First-principles data

monoclinic Pb3Ra2O8 (space group C2/m, no. 12) / HSE06 / theoretical min. direct gap 2.53 eV / theoretical band gap with SOC 2.21 eV / theoretical direct band gap with SOC 2.45 eV
monoclinic CmTaO4 (space group P2/c, no. 13) / HSE06 / theoretical min. direct gap 5.41 eV / theoretical band gap with SOC 4.71 eV
tetragonal SnIn2Se (space group I-42d, no. 122) / GW (G0W0 from HSE06) / theoretical min. direct gap 0.12 eV / Z(VBM) 0.73 / quasiparticle renormalization factor Z at the CBM 0.75
monoclinic HgCuTl2Br6 (space group C2/m, no. 12) / HSE06 / theoretical min. direct gap 1.91 eV / theoretical band gap with SOC 1.86 eV
rhombohedral NpBi3Ag3S8 (space group R-3m, no. 166) / HSE06 / theoretical min. direct gap 1.68 eV
monoclinic digallium trisulfide (space group Cc, no. 9) / GW (G0W0 from r2SCAN) / theoretical min. direct gap 3.51 eV / Z(VBM) 0.76 / quasiparticle renormalization factor Z at the CBM 0.80 / theoretical band gap with SOC 3.51 eV / theoretical direct band gap with SOC 3.51 eV; vs lab value: band gap = 3.2 eV, band gap = 3.05 eV (monoclinic, single crystal, 300 K, thermoreflectance)
monoclinic ZrFe2F8 (space group C2/m, no. 12) / HSE06 / theoretical min. direct gap 3.76 eV
tetragonal PtK4O4 (space group I4/m, no. 87) / HSE06 / theoretical min. direct gap 1.24 eV
RbCaPO4 (space group P21/m) / r²SCAN / theoretical min. direct gap 5.76 eV
tetragonal MoRhGaO6 (space group P4_2nm, no. 102) / HSE06 / theoretical min. direct gap 1.51 eV / theoretical band gap with SOC 1.48 eV
tetragonal gold(II) fluoride (space group I4/mcm, no. 140) / HSE06 / theoretical min. direct gap 1.97 eV / theoretical band gap with SOC 1.57 eV / theoretical direct band gap with SOC 1.57 eV
cubic Cr4AlLiS8 (space group F-43m, no. 216) / HSE06 / theoretical min. direct gap 2.70 eV
orthorhombic SnHgCu2Se4 (space group Pmn2_1, no. 31) / HSE06 / theoretical min. direct gap 0.34 eV / theoretical band gap with SOC 0.27 eV / theoretical direct band gap with SOC 0.27 eV; vs lab value: SnHgCu2Se4 (stannite, I-42m): band gap = 0.17 eV (300 K, direct); SnHgCu2Se4 (tetragonal, I-42m): band gap = 0.17 eV
rhombohedral PtCs4P2 (space group R-3m, no. 166) / HSE06 / theoretical min. direct gap 1.10 eV
orthorhombic Pb3Se2S (space group Immm, no. 71) / HSE06 / theoretical min. direct gap 0.73 eV / theoretical band gap with SOC 0.19 eV / theoretical direct band gap with SOC 0.19 eV
monoclinic CsSbSiS4 (space group P2_1/m, no. 11) / HSE06 / theoretical min. direct gap 2.64 eV / theoretical band gap with SOC 2.49 eV / theoretical direct band gap with SOC 2.61 eV
RbK2Al3F12 (space group R-3m) / r²SCAN / theoretical min. direct gap 7.63 eV
tetragonal UCs2SeBr5 (space group I4mm, no. 107) / r2SCAN+U / theoretical min. direct gap 1.45 eV / theoretical band gap with SOC 1.06 eV
triclinic Hg2F5 (space group P-1, no. 2) / r²SCAN / theoretical min. direct gap 0.52 eV / theoretical band gap with SOC 0.47 eV
monoclinic Ca5P8 (space group C2/m, no. 12) / GW (G0W0 from r2SCAN) / theoretical min. direct gap 2.21 eV / Z(VBM) 0.75 / quasiparticle renormalization factor Z at the CBM 0.78
Tl2UPuS4 (space group P2/m) / HSE06 / theoretical min. direct gap 0.76 eV
triclinic C11H16N2O2SiW (space group P-1, no. 2) / HSE06 / theoretical min. direct gap 3.10 eV / theoretical band gap with SOC 3.06 eV / theoretical direct band gap with SOC 3.08 eV
tetragonal TaMnSr2O6 (space group I4/mmm, no. 139) / HSE06 / theoretical min. direct gap 2.85 eV / theoretical band gap with SOC 2.46 eV
orthorhombic iridium(VI) fluoride / HSE06 / theoretical min. direct gap 2.98 eV
monoclinic ordered TlBr0.4Cl0.6 (space group C2/m, no. 12) / HSE06 / theoretical min. direct gap 2.88 eV / theoretical band gap with SOC 2.63 eV / theoretical direct band gap with SOC 2.66 eV
NaMnScTe3 (space group Cmcm) / r2SCAN+rVV10 / theoretical min. direct gap 1.37 eV / theoretical band gap with SOC 1.11 eV
monoclinic Tl3KRb2F6 (space group C2/m, no. 12) / HSE06 / theoretical min. direct gap 4.71 eV / theoretical band gap with SOC 4.45 eV / theoretical direct band gap with SOC 4.52 eV
monoclinic LiHCl2 (space group Cm, no. 8) / HSE06 / theoretical min. direct gap 7.20 eV / theoretical band gap with SOC 7.18 eV
monoclinic C3H5N7O5 (space group P2_1, no. 4) / HSE06 / theoretical min. direct gap 4.67 eV / theoretical band gap with SOC 4.64 eV
CeRhTe (space group F-43m) / HSE06 / theoretical min. direct gap 1.52 eV
rhombohedral BiLiNaRb (space group R3m, no. 160) / r2SCAN+rVV10 / theoretical min. direct gap 0.14 eV / theoretical band gap with SOC 0.00 eV
monoclinic Ag2Y2Te3Se (space group Cm, no. 8) / HSE06 / theoretical min. direct gap 1.30 eV / theoretical band gap with SOC 1.23 eV / theoretical direct band gap with SOC 1.23 eV